Sc<sub>2</sub>AgIn (space group Fm-3m); AM05; density of states within about 0.2 eV of the Fermi level: 1.008 states/eV per atom; mean Fermi velocity: 2.244 10⁵ m/s
Heusler Co<sub>2</sub>MnSb; DFT-LDA; lowest optical phonon at the zone centre (negative if imaginary): 192.9 cm⁻¹
CdIn2GeO6 (space group R-3); hybrid DFT (HSE06); theoretical band gap: 2.50 eV
FeAsTe (space group P2<sub>1</sub>/c); hybrid DFT (HSE06); formation energy: 0.01 eV/atom
KGaC<sub>2</sub>O<sub>6</sub> (space group R-3); SevenNet-0 (machine-learned potential); volume: 12.4 Å³/atom
wurtzite GaN (space group P63mc), +2.4% uniaxial strain along [11-20]; PET-OMat-S (machine-learned potential); volume: 11.9 Å³/atom [measured: unstrained GaN (P63mc): volume = 11.52 Å³/atom (diffraction)]
HfCuRhIn (space group F-43m); DFT-LDA (remark: without LO-TO splitting); highest zone-center phonon: 177 cm-1
BeSe (space group P4/nmm), +1% uniaxial strain along [100], other dimensions held; PET-OMAD-S+D3(BJ) (machine-learned potential) (remark: without LO-TO splitting); highest zone-center phonon: 616 cm-1 [measured: BeSe (F-43m): highest zone-centre phonon = 501 cm⁻¹ (film, Raman scattering)]